DFT (r2SCAN) run on Ta₇Nb (Im-3m) finished: volume per atom = 18 A^3/atom
DFT (PBEsol) run on Ga₅NSb₄ (P4/mmm) (remark: doubtful) finished: mean density of states in a window of roughly ±0.2 eV centred on EF = 0.446 states/eV per atom
GFN1-xTB (tight binding) run on TiSi₃C₄ (P3m1), -4.5% uniaxial strain along [11-20] finished: electron effective mass = 1.47 m_e
PET-MAD-S 1.6 (machine-learned potential) run on InVO₄ (I4₁/a) finished: volume per atom = 11 A^3/atom; vs measured: InVO4 (Cmcm): volume = 13.53 Å³/atom (diffraction)